{"compound": "Cd2 Hg2 Se5 Zn1", "space_group": "Cm", "system": "biaxially strained by +1.5% in the (001) plane, cell otherwise fixed", "method": "Stillinger-Weber (force field)", "strain-induced change in total energy [meV/atom]": 4.772, "mean biaxial stress (tension positive) [GPa]": 1.851}
{"compound": "WN2", "space_group": "Fd-3m", "system": "+3.6% biaxial strain in the (001) plane", "method": "PET-OMAD-S (machine-learned potential)", "directionally averaged lattice thermal conductivity κL at 300 K [W m-1 K-1]": 6.688, "κ_lat ⊥ c at 300 K [W m-1 K-1]": 7.175, "lattice thermal conductivity in the c direction at 300 K [W m-1 K-1]": 5.715, "direction-averaged lattice contribution to the thermal conductivity at 300 K with every element isotopically pure [W m-1 K-1]": 6.703}
{"compound": "Au2 Ti1", "space_group": "I4/mmm", "method": "TPSS", "magnetic moment [μ_B/atom]": 0.1}
{"compound": "Nb4 Si4 Ta3 Ti1", "space_group": "C2/m", "method": "r2SCAN", "remark": "doubtful: the cell and its end members may not have kept one structure", "formation energy referenced to the I4/mmm phases of NbTiSi and NbTaSi [meV/atom]": -3.676}
{"compound": "O1 Ti6", "space_group": "P3̄1m", "experiment": "volume = 15.43 Å³/atom (diffraction)", "method": "vdW-DF-C09", "mean atomic volume [Å³ per atom]": 15}
{"compound": "ordered Ga₀.₂₅Al₀.₇₅N", "space_group": "R3m", "system": "external pressure of 12 GPa", "method": "G0W0+BSE", "refractive index at 589 nm including excitonic effects": 2.197}
{"compound": "Ga1 Mg4 Ni1", "space_group": "I422", "method": "r2SCAN", "E_f [eV per atom]": -0.2}
{"compound": "rutile WO2", "space_group": "P42/mnm", "method": "r2SCAN", "remark": "doubtful: the cells may differ in a second way, such as a distortion that only some of them made, so their differences needn't come from the stated change", "maximum zone-centre phonon frequency ω_max of the modelled cell [cm⁻¹]": 727.0}